{"formula": "TiW6", "sg": "C2/m, #12", "xc": "DFT-PBEsol", "minimum distance between any two atoms [Å]": 2.702}
{"formula": "HfZrBr4Cl4", "sg": "P2, #3", "xc": "DFT-r2SCAN", "calculated E_gap [eV]": 3.27}
{"formula": "Ca4Al6O13", "sg": "I-43m", "case": "N substituting for O (3-fold site), 7.69% N", "xc": "DFT (LDA)", "calculated largest energy gap near the Fermi level [eV]": 2.253, "calculated gap between the highest occupied and lowest unoccupied levels [eV]": 0.856}
{"formula": "Ti3MoN2(010)", "sg": "Imm2, #44", "case": "6.2-Å-thick slab", "xc": "DFT-r2SCAN", "specific surface energy [J/m²]": 1.99}
{"formula": "Pt2Ge3", "sg": "Pnma", "case": "(100) surface, 8.2 Å film", "xc": "optB88-vdW", "average DOS within approximately ±0.2 eV of the Fermi level [states/eV per atom]": 0.573}
{"formula": "CdGeN2", "sg": "R3m, #160", "xc": "DFT (LDA)", "calculated E_gap [eV]": 0.00}
{"formula": "InAlPAs", "sg": "P3m1", "case": "(11-20) surface, 8.1 Å film", "xc": "PBE+D3(BJ)", "ionization energy [eV]": 5.31}
{"formula": "ordered PdGe0.5Si0.5", "sg": "Pmc21, #26", "xc": "PET-OMat-S (machine-learned potential)", "isotropic shear modulus μ (Hill approximation) [GPa]": 45.23, "E_VRH [GPa]": 121.9, "Γ-point frequency of the computational cell's topmost phonon branch [cm^-1]": 326.7}
{"formula": "TiSSe", "case": "freestanding sheet", "xc": "DFT-PBE", "calculated E_gap [eV]": 0.00}
{"formula": "ordered HfSe1.5Te0.5", "sg": "P3m1, #156", "case": "S substitutional on Se (site 3 of 3), 1/12 substitution", "xc": "PET-MAD-S 1.6 (machine-learned potential)", "remark": "doubtful: it includes the strain energy of another functional's geometry", "ΔE_sub [eV]": -0.39}
{"formula": "CdHgZn3S5", "sg": "R3m, #160", "xc": "PET-OMAD-S (machine-learned potential)", "bulk modulus K [GPa]": 67}
{"formula": "CoFe(010)", "sg": "Amm2, #38", "case": "4.0-Å-thick slab", "xc": "DFT-PBE", "calculated E_gap [eV]": 0.00, "expt.": "bulk CoFe (phase not stated): band gap = 0 eV (metallic, no gap)"}
{"formula": "ordered Sr0.5Ca0.5H2(010)", "sg": "Pmc21, #26", "case": "13.9-Å-thick slab", "xc": "HSE06+D3(BJ)", "E_vac − E_CBM [eV]": 1.00}
{"formula": "ordered Sc0.75Al0.25N(100)", "sg": "I4/mmm, #139", "case": "11.0-Å-thick slab", "xc": "DFT-r2SCAN", "remark": "doubtful: it includes the strain energy of another functional's geometry", "specific surface energy [J/m²]": 1.20}
{"formula": "MoReS4", "sg": "Pmmn, #59", "case": "freestanding sheet, 1L", "xc": "PBE+D3(BJ)", "cleaving energy [J/m²]": 0.59}
{"formula": "La2CuO4", "sg": "Fmmm", "xc": "MACE-MPA-0 (machine-learned potential)", "average volume per atom [Å³ per atom]": 14.7, "expt.": "volume = 13.65 Å³/atom (diffraction)"}
{"formula": "LaSi2NbO8", "sg": "I-4m2, #119", "xc": "WC", "remark": "doubtful: it includes the strain energy of another functional's geometry", "formation energy from the elements [eV/atom]": -2.89}
{"formula": "LiFeAs(100)", "sg": "P4/nmm, #129", "case": "7.5-Å-thick slab", "xc": "DFT (LDA)", "remark": "doubtful", "average DOS within approximately ±0.2 eV of the Fermi level [states/eV per atom]": 1.077}
{"formula": "RbNaH2O2", "sg": "Pm, #6", "case": "neutral O monovacancy (6-fold site), 36-atom host supercell, chemical potentials taken from the elemental phases", "xc": "vdW-DF2", "remark": "doubtful: it includes the strain energy of another functional's geometry", "E_form [eV]": 3.70}
{"formula": "Ni(001)", "sg": "Fm-3m, #225", "case": "5.2-Å-thick slab", "xc": "DFT (LDA)", "magnetic moment [μ_B/atom]": 0.73}
{"formula": "Zn3F2Br4", "sg": "I4/mmm, #139", "xc": "PET-MAD-S 1.6 (machine-learned potential)", "isotropic shear modulus μ (Hill approximation) [GPa]": 14.46, "E_VRH [GPa]": 38.60, "elastic constant C11 [GPa]": 52.05, "elastic constant C12 [GPa]": 28.08, "elastic constant C13 [GPa]": 19.47, "elastic constant C33 [GPa]": 129.9}
{"formula": "Mn2GaB(010)", "sg": "Pmn21, #31", "case": "19.4-Å-thick slab", "xc": "DFT-PBEsol", "magnetic moment [μ_B/atom]": 0.98}
{"formula": "Ni2Al5", "sg": "P63/mmc", "case": "Co substituting for Ni (9-fold site), 1 in 8", "xc": "optB88-vdW", "remark": "doubtful: it includes the strain energy of another functional's geometry", "ΔE_sub [eV]": -0.16}
{"formula": "monoclinic Li2CO3(001)", "case": "8.7-Å-thick slab", "xc": "DFT-PBE", "calculated direct gap Eg,dir [eV]": 5.140, "expt.": "bulk Li2CO3 (C2/c): optical gap = 7.5 eV (roughly, between 7.1 and 7.6 eV by the onset's assumed shape, at 295 K, by reflection electron energy loss spectroscopy)"}